First-principles data

When AgGaS2 (chalcopyrite, I-42d) is measured, the static permittivity is 8.37. Calculations on trigonal AgGaS$_2$ (P3m1, trigonal) with DFT-PBEsol (remark: doubtful) yield an ε$_s$ of 30.6.
In the lab, unstrained TiO2 (anatase, I41/amd) shows a static permittivity of 31. Calculations on anatase TiO$_2$ (I4$_1$/amd, tetragonal) (+0.75% uniaxial strain along [100]) with DFT-PBEsol yield an ε$_s$ of 54.1.
With DFT-PBEsol, we obtain for cubic Ca$_6$HfS$_8$ (Fm$\bar{3}$m, cubic) an ε$_s$ of 12.1.
Calculations on cubic MgHfIrTl (F$\bar{4}$3m, cubic) (on the lattice of MgHfIrAl) with PBEsol+D3(BJ)-ATM yield an ε$_s$ of 27.7.
With DFT-PBEsol, we obtain for orthorhombic K$_2$NaSbS$_2$Se$_2$ (Fmm2, orthorhombic) an ε$_s$ of 9.0.
With DFT-PBEsol, we obtain for cubic CaGeF$_6$ (Fm$\bar{3}$m, cubic) (at 4 GPa) an ε$_s$ of 4.5.
With DFT-r2SCAN, we obtain for Au3Rb2KCs3Cl3 (No. 8) an ε$_s$ of 5.7.
Measurements on unstrained Al2O3 (phase not stated) find a static permittivity of 10 (approximate). Calculations on θ-Al2O3 (C2/m) (-1.5% uniaxial strain along [010], other dimensions held) with DFT-PBEsol yield an ε$_s$ of 8.7.
Calculations on monoclinic TlNbO$_4$ (P2/c, monoclinic) with DFT-r2SCAN yield an ε$_s$ of 25.5.
With DFT-PBEsol, we obtain for In4AlP5 (I-4m2) (remark: doubtful) an ε$_s$ of 13.5.
With r2SCAN+D3(BJ)-ATM, we obtain for monoclinic Sr$_6$S$_5$Se (C2/m, monoclinic) an ε$_s$ of 10.3.
Measurements on unstrained Sr2AlNbO6 (Fm-3m) find a static permittivity of 19 (ceramic, at 8.3 GHz, sintered in oxygen). Calculations on cubic Sr$_2$AlNbO$_6$ (Fm$\bar{3}$m, cubic) (+1.5% uniaxial strain along [111]) with DFT-r2SCAN yield an ε$_s$ of 27.0.
With DFT-PBEsol, we obtain for trigonal Cs$_2$LiScCl$_6$ (P$\bar{3}$m1, trigonal) an ε$_s$ of 8.9.
Calculations on BaSr2CaS4 (P2/m) with DFT-r2SCAN yield an ε$_s$ of 12.7.
Calculations on MgCdZn2Se4 (P-42m) with DFT-PBEsol (remark: doubtful) yield an ε$_s$ of 9.7.
With DFT-PBEsol, we obtain for tetragonal Rb$_2$TeCl$_4$I$_2$ (I4/m, tetragonal) an ε$_s$ of 8.0.
Measurements on SiO2 (P3221) find a static permittivity of 4.3 (quartz, 293 K). Calculations on α-quartz SiO$_2$ with DFT-r2SCAN yield an ε$_s$ of 4.5.
With DFT-r2SCAN, we obtain for Li5NBr2 (Immm) an ε$_s$ of 7.7.
Experimentally, unstrained SrIn2O4 (Pnma) has a static permittivity of 12.3 (polycrystal, 96.5% dense, microwave dielectric measurement). Calculations on SrIn2O4 (Pnma) (+2.4% uniaxial strain along [001], other dimensions held) with DFT-PBEsol yield an ε$_s$ of 15.4.
Experiment gives CaO (Fm-3m) at ambient pressure a static permittivity of 11.8 (283 K, at 2 MHz). With DFT-r2SCAN, we obtain for rocksalt CaO (at 4 GPa) an ε$_s$ of 12.9.
Calculations on trigonal ScAlWO$_6$ (P$\bar{3}$1c, trigonal) with r2SCAN+D3(BJ) yield an ε$_s$ of 34.6.
With r2SCAN+D3(BJ)-ATM, we obtain for tetragonal Ba$_3$Hf$_2$O$_7$ (I4/mmm, tetragonal) (+1.5% biaxial strain in the (100) plane) an ε$_s$ of 33.4.
Calculations on KLiHgS2 (I-4m2) with DFT-PBEsol (remark: doubtful) yield an ε$_s$ of 16.2.
Calculations on tetragonal ordered In$_{0.75}$Al$_{0.25}$P (I$\bar{4}$2m, tetragonal) (-2.4% biaxial strain in the (100) plane) with DFT-r2SCAN yield an ε$_s$ of 11.5.